Computed values

Ir5Rh4 [Immm] by HSE06 hybrid DFT => calculated VBM–CBM gap 0.00 eV
BiRhBr6 [C2], free-standing 2D crystal, 2-layer by rVV10 => calculated VBM–CBM gap 1.26 eV
Cu2ZnGeSe3Te [Amm2] by optB88-vdW => calculated VBM–CBM gap 0.00 eV
BaNi2Si, thin film exposing the (100) face, ~10 Å thick by HSE06 hybrid DFT => calculated VBM–CBM gap 0.00 eV
InTeS (100) surface [Cmcm], film 7.8 angstroms in thickness by HSE12s+SOC => calculated VBM–CBM gap 0.00 eV
FeNi4Al (100) surface [C2/m], film 7.6 angstroms in thickness by DFT-LDA => calculated VBM–CBM gap 0.00 eV
Heusler TaCo2Ga by SCAN => calculated VBM–CBM gap 0.00 eV
SrCaAu2Ga2 (11-20) surface [P-3m1], film 6.8 angstroms in thickness by HISS => calculated VBM–CBM gap 0.00 eV
CuHg2GaS4 [I-42m] by HSE06 hybrid DFT => calculated VBM–CBM gap 1.05 eV
cryolite-type sodium hexafluoroscandate (001) surface, film 4.1 angstroms in thickness by HSE06 hybrid DFT => calculated VBM–CBM gap 7.67 eV
Sb2SeTe2 [P2/m] by HSE06+D3(BJ) => calculated VBM–CBM gap 0.22 eV; vs expt.: Sb2SeTe2 (R-3m): band gap = 0.34 eV (296 K, optical transmission)
Hf2Mn3Ge [P63/mmc] by PBEsol+DMFT => calculated VBM–CBM gap 0.00 eV
NaPSe3 [C2/m] by PBEsol+D3(BJ) => calculated VBM–CBM gap 1.23 eV
InBiS2 [Cm] by RS-DDH => calculated VBM–CBM gap 0.96 eV
MgNiSn2 [Cmmm], (100) surface, 6.9 Å film by DFT-LDA => calculated VBM–CBM gap 0.00 eV
SrIn5 [P6/mmm] by r2SCAN+SOC => calculated VBM–CBM gap 0.00 eV
NbCu2, thin film exposing the (110) face, slab thickness ca. 10 Å, Miller indices {100} in the underlying cubic lattice, Ag substitution at the outermost Cu positions by HSE06 hybrid DFT => calculated VBM–CBM gap 0.00 eV
Ta3NbRh12 [Im-3m] by DFT (PBEsol) => calculated VBM–CBM gap 0.00 eV
RhTeBr [P21/m], free-standing 2D crystal, 4-layer by EV93 => calculated VBM–CBM gap 0.44 eV
BaPdO3 (010) surface [C2/m], film 5.6 angstroms in thickness by HISS => calculated VBM–CBM gap 3.99 eV
RuIrCuAl [P4mm] by r2SCAN+D3(BJ) => calculated VBM–CBM gap 0.00 eV
NpPd2Si2 (100) surface [I4/mmm], film 6.0 angstroms in thickness by DFT (PBEsol) (remark: not the ground state) => calculated VBM–CBM gap 0.00 eV
LuH2O2Cl (010) surface [P21/m], film 5.2 angstroms in thickness by r2SCAN meta-GGA => calculated VBM–CBM gap 4.94 eV
Nb5In (101) surface [P4/mmm], film 9.6 angstroms in thickness by HISS => calculated VBM–CBM gap 0.00 eV
CsNa2TaSeS3 [Cm] by mTASK => calculated VBM–CBM gap 3.66 eV
Sb4Se5S, free-standing 2D crystal by r2SCAN+D4 => calculated VBM–CBM gap 1.08 eV
Cs2LaRuO6 [I4/mmm] by DFT (PBEsol) => calculated VBM–CBM gap 0.00 eV
Cu4Sb4SeS3Te4 [Pm] by HSEsol => calculated VBM–CBM gap 0.76 eV
PdNi2Ge2 [Pm] by vdW-DF3-opt2 => calculated VBM–CBM gap 0.00 eV
Au6In3Sb2 [P21/c], (001) surface, 4.9 Å film by OFR2 => calculated VBM–CBM gap 0.00 eV
LaRh4Sn6 (001) surface [I-42m], film 14.4 angstroms in thickness by HSEsol => calculated VBM–CBM gap 0.00 eV
Pt4AgCu5 [P4/mmm] by HSE06 hybrid DFT => calculated VBM–CBM gap 0.00 eV